{"compound": "ordered Cd0.5Hg0.5S", "space_group": "P-4m2, #115", "method": "LDA", "volume [Å³ per atom]": 24.2}
{"compound": "beta-SiC", "system": "+1.5% isotropic strain within the (110) plane", "method": "RPBE", "volume [Å³ per atom]": 10.9, "measured": "unstrained SiC (F-43m): volume = 10.35 Å³/atom (diffraction)"}
{"compound": "SrGaGeH", "space_group": "P3m1, #156", "system": "+1.5% isotropic strain within the (0001) plane", "method": "WC", "volume [Å³ per atom]": 19.1}
{"compound": "ordered AlAs0.5P0.5", "space_group": "P-4m2, #115", "system": "periodic 4/4 multilayer", "method": "GFN1-xTB (tight binding)", "volume [Å³ per atom]": 21.5}
{"compound": "NbVSi", "space_group": "P3m1, #156", "method": "r2SCAN", "volume [Å³ per atom]": 16.0}
{"compound": "La2O2Se", "space_group": "P-3m1, #164", "method": "PBE", "volume [Å³ per atom]": 21.0, "measured": "volume = 20.44 Å³/atom (diffraction)"}
{"compound": "HfPtSi", "space_group": "F-43m, #216", "method": "SevenNet-l3i5 (machine-learned potential)", "volume [Å³ per atom]": 18.9, "measured": "HfPtSi (Pnma): volume = 15.91 Å³/atom (diffraction)"}
{"compound": "KLaO2", "space_group": "R-3m, #166", "method": "rSCAN", "volume [Å³ per atom]": 18.5, "measured": "volume = 18.49 Å³/atom (diffraction)"}
{"compound": "β-cristobalite SiO2", "space_group": "I-42d, #122", "system": "+1.5% isotropic strain within the (001) plane", "method": "BKS (force field)", "remark": "doubtful", "volume [Å³ per atom]": 17.1, "measured": "unstrained SiO2 (P3221): volume = 12.54 Å³/atom (diffraction)"}
{"compound": "defect chalcopyrite CdGa2S4", "space_group": "I-4, #82", "method": "LDA", "volume [Å³ per atom]": 21.5, "measured": "volume = 22.37 Å³/atom (diffraction)"}
{"compound": "AlN", "system": "+2% isotropic strain within the (0001) plane", "method": "LDA", "volume [Å³ per atom]": 10.4, "measured": "unstrained AlN (P63mc): volume = 10.43 Å³/atom (diffraction)"}
{"compound": "Nb", "space_group": "Im-3m", "method": "PBE", "volume [Å³ per atom]": 18.1, "measured": "volume = 17.98 Å³/atom (diffraction)"}
{"compound": "SrIn4", "space_group": "I4/mmm, #139", "method": "r2SCAN", "volume [Å³ per atom]": 29.2}
{"compound": "Cu2CdGeTe4", "space_group": "I-42m", "method": "r2SCAN", "volume [Å³ per atom]": 28.7}
{"compound": "ordered Cd0.25Hg0.75Se", "space_group": "P-43m, #215", "method": "LDA", "volume [Å³ per atom]": 28.0}
{"compound": "RuSe2", "space_group": "Pa-3, #205", "system": "P = 1.5 GPa", "method": "PET-OMAD-S (machine-learned potential)", "volume [Å³ per atom]": 17.1, "measured": "RuSe2 (Pa-3) at ambient pressure: volume = 17.42 Å³/atom (diffraction)"}
{"compound": "ZnO", "system": "-1% isotropic strain within the (0001) plane", "method": "PBEsol", "volume [Å³ per atom]": 11.7, "measured": "unstrained ZnO (P63mc): volume = 11.80 Å³/atom (diffraction)"}
{"compound": "LiGa3", "space_group": "Pm-3m, #221", "method": "PET-OMAD-S (machine-learned potential)", "volume [Å³ per atom]": 15.9}
{"compound": "ordered Zr0.5Ti0.5N", "space_group": "P4/mmm, #123", "system": "periodic 1/1 multilayer", "method": "r2SCAN", "volume [Å³ per atom]": 10.9}
{"compound": "B2 LuIr", "space_group": "Pm-3m, #221", "method": "LAK", "volume [Å³ per atom]": 19.3, "measured": "volume = 18.50 Å³/atom (diffraction)"}
{"compound": "ordered AgAl0.5In0.5Te2", "space_group": "I-4, #82", "method": "PBEsol", "volume [Å³ per atom]": 31.4}
{"compound": "LiScS2", "space_group": "R-3m", "system": "at 4 GPa", "method": "PET-OMat-S (machine-learned potential)", "volume [Å³ per atom]": 16.9}
{"compound": "L10 TiAl", "system": "P = 6 GPa", "method": "PET-OMAD-S (machine-learned potential)", "volume [Å³ per atom]": 15.0}
{"compound": "LaLiSi3", "space_group": "I4mm, #107", "method": "PBE", "volume [Å³ per atom]": 19.0}